{"formula": "Ca2Ni4B4ON", "sg": "Cmmm", "xc": "DFT (PBEsol)", "mean atomic volume [Å3/atom]": 10.3}
{"formula": "β-Sn", "sg": "I41/amd", "xc": "DFT (PBEsol)", "average DOS within approximately ±0.2 eV of the Fermi level [states/eV per atom]": 0.468, "⟨v_F⟩ [10⁵ m/s]": 12.80, "Drude plasma energy ħω_p averaged over directions [eV]": 9.114, "intraband plasma frequency ω_p (E ∥ ab) [eV]": 9.384, "Drude plasma energy ħω_p along the c axis [eV]": 8.548, "⟨ρλ⟩ (orientational average) [10⁻¹⁶ Ω m²]": 8.373}
{"formula": "ordered MgZn0.5Cd0.5PtO4", "sg": "Imm2", "case": "-1% uniaxial strain along [010]", "xc": "r2SCAN meta-GGA", "E(ε) − E(0) [meV/atom]": 0.802, "applied uniaxial stress (σ > 0 for tension) [GPa]": -2.198}
{"formula": "Rb2AgRhH6", "sg": "P-3m1", "case": "-1.5% biaxial strain in the (0001) plane", "xc": "mBEEF", "calculated E_g (direct) [eV]": 2.949}
{"formula": "Rb3TeF", "sg": "Pm-3m", "xc": "HSE06 hybrid DFT", "calculated band gap [eV]": 2.97}
{"formula": "ZrWS4", "sg": "P-6m2", "xc": "GFN1-xTB (tight binding)", "remark": "doubtful: it relaxed to a cell whose proportions differ from the given one's by over 8%; without LO-TO splitting", "highest phonon wavenumber at q = 0 (without LO–TO splitting) [cm-1]": 391}
{"formula": "ordered Cs0.5K0.5H", "sg": "R3m", "xc": "mBEEF", "harmonic mean of the directional hole effective masses [m0]": 1.178}
{"formula": "ordered Ga0.4Sc0.4Al0.2N", "sg": "R3m", "case": "at 6 GPa", "xc": "evGW0@r²SCAN", "calculated band gap [eV]": 1.91}
{"formula": "SrZrF6", "sg": "Fm-3m", "xc": "DFT-LDA", "lowest ω_opt(Γ) (< 0 if imaginary) [cm-1]": -29.32}
{"formula": "Ga2AlN3", "sg": "Imm2", "case": "+2% biaxial strain in the (001) plane, other dimensions held", "xc": "DFT (PBEsol)", "E(ε) − E(0) [meV/atom]": 11.13, "average of the two in-plane principal stresses (tension taken as positive) [GPa]": 7.864}
{"formula": "Ti3S2O4", "sg": "C2/m", "xc": "r²SCAN+D3(BJ)", "remark": "doubtful", "m_e* [m0]": 1.93}
{"formula": "ScSi2", "sg": "Cmcm", "xc": "r²SCAN+SOC", "mean atomic volume [Å3/atom]": 16.8, "experimental value": "ScSi2 (P6/mmm): volume 15.02 Å³/atom (diffraction)"}
{"formula": "MgY2Ag", "sg": "P4/mmm", "xc": "HSE06 hybrid DFT", "lowest ω_opt(Γ) (< 0 if imaginary) [cm-1]": 88.80}
{"formula": "WPdNi", "sg": "Cmcm", "xc": "HSE06 hybrid DFT", "lowest ω_opt(Γ) (< 0 if imaginary) [cm-1]": 82.34}
{"formula": "ordered Ga0.75Al0.25P0.5Sb0.5", "sg": "Pmm2", "xc": "DFT-LDA", "compression modulus [GPa]": 70}
{"formula": "GaAlN2", "sg": "Pmmn", "case": "-1% biaxial strain in the (100) plane", "xc": "DFT (PBEsol)", "calculated band gap [eV]": 2.27}